tetragonal MoCoNi2 in I4/mmm, tetragonal by r2SCAN+rVV10 => density of states N(E) averaged over approximately E_F ± 0.4 eV 1.067 states/eV per atom
rhombohedral CoCuSn6 in R-3, rhombohedral by r2SCAN meta-GGA => volume per atom 23.1 A^3/atom
rhombohedral double perovskite Ba2BiTaO6, point defect Re_Ta, 1 in 4 by DFT (PBEsol) => calculated energy gap between occupied and unoccupied states 0.000 eV
orthorhombic Y2Zr2BiSb in Cmcm, orthorhombic by DFT (PBEsol) => density of states N(E) averaged over approximately E_F ± 0.4 eV 0.893 states/eV per atom, mixing energy relative to YZrSb and YZrBi in the I4/mmm structure 2.718 meV per atom
monoclinic YCrO4F in C2/m, monoclinic, point defect Br_O (site 1 of 3), 1 in 16 by DFT (PBEsol) => energy of substitution 2.36 eV
ErPdSb in F-43m by DFT (PBEsol) => unit cell dimension a 6.512 angstrom; vs experimental value: a = 6.472 Å (single crystal, single-crystal X-ray diffraction)
MgAl2O4 in Cmcm, C substituting for O (next to 3 Al), 2.5% C by AK13 (remark: doubtful) => calculated max. energy gap near E_F 2.672 eV
rhombohedral MgPd3In3 in R-3m, rhombohedral, point defect V_Pd^{0}, 28-atom cell by r2SCAN meta-GGA => density of states N(E) averaged over approximately E_F ± 0.4 eV 0.372 states/eV per atom
tetragonal CaCo2Sn2 in I4/mmm, tetragonal, (101) face, 3.9 Å film by r2SCAN meta-GGA => surface energy σ 0.90 J/m2
hexagonal CaHSBr in P6_3mc, hexagonal, (11-20) face, 6.5 Å film by HSE06 hybrid DFT => E_vac − E_VBM 6.68 eV
orthorhombic TiTaNbMo6 in Fmm2, orthorhombic, (110) face, 8.6 Å film by r2SCAN meta-GGA => surface energy σ 3.05 J/m2
Au8Al in I4/mmm, (101) surface, 10.8 Å film by HSEsol => workfunction 5.08 eV
tetragonal TiRu2NiAl2 in P4mm, tetragonal, point defect Sn_Al (next to 5 Al, 4 Ni, 4 Ru and 1 Ti), 1 in 8 by r2SCAN meta-GGA => unit cell dimension a 3.048 angstrom, lattice parameter c 8.758 angstrom, ⟨d⟩ from the doped site to its 14 NNs 2.800 angstrom, atomic volume change ΔΩ/Ω_0 1.979 %
Mg2LaSi2 in P4/mmm, Pb substituting for Si, 1 in 16 by HSE06 hybrid DFT => density of states N(E) averaged over approximately E_F ± 0.4 eV 0.276 states/eV per atom
rhombohedral ScCuOS in R-3m, rhombohedral by MACE-MPA-0+D3(BJ) (machine-learned potential) => min. optical phonon freq. at Γ (imag. as negative) 102.9 cm^-1
monoclinic Ga7Al3 in C2/m, monoclinic by r2SCAN meta-GGA => density of states N(E) averaged over approximately E_F ± 0.2 eV 0.345 states/eV per atom
rhombohedral V4Mo3 in R-3m, rhombohedral, point defect Mn_V (site 1 of 2), 1 in 16 by r2SCAN meta-GGA => energy of substitution 0.20 eV
MgSbSe2I in C2/m, (100) surface, 19.8 Å film by DFT-LDA => E_vac − E_VBM 5.55 eV
orthorhombic Pb2CdTe3 in Immm, orthorhombic by DFT (PBEsol) (remark: without LO-TO splitting) => maximum zone-center phonon frequency (no LO-TO splitting) 114 cm^-1
tetragonal Y5PtTe4 in I4/mmm, tetragonal, (110) face, 8.9 Å film by vdW-DF-cx => density of states N(E) averaged over approximately E_F ± 0.2 eV 0.714 states/eV per atom
tetragonal WMoGe2Si2 in P4/mmm, tetragonal by r2SCAN meta-GGA => formation energy -0.17 eV/atom
orthorhombic Nb12TaMo3 in Amm2, orthorhombic by r2SCAN meta-GGA => mean bond length at the Ta site for 8-fold coordination 2.861 angstrom
rhombohedral InAlAsSb in R3m, rhombohedral, point defect Sn_Sb (next to 1 Al and 3 In), 1 in 8 by r2SCAN+rVV10 (remark: doubtful: the moment doesn't fit the electron count, so bands are partly filled on this k-mesh) => net magnetic moment of the simulation cell (spin only) 0.555 μ_B, maximum local spin moment 0.088 μ_B
orthorhombic dicalcium plumbide in Pnma, orthorhombic, (100) face, 14.7 Å film by DFT (PBEsol) => nearest-neighbor distance averaged over all atoms 3.191 angstrom, distance between the top and bottom atomic planes of the slab 14.14 angstrom, shortest nearest-neighbor distance 3.100 angstrom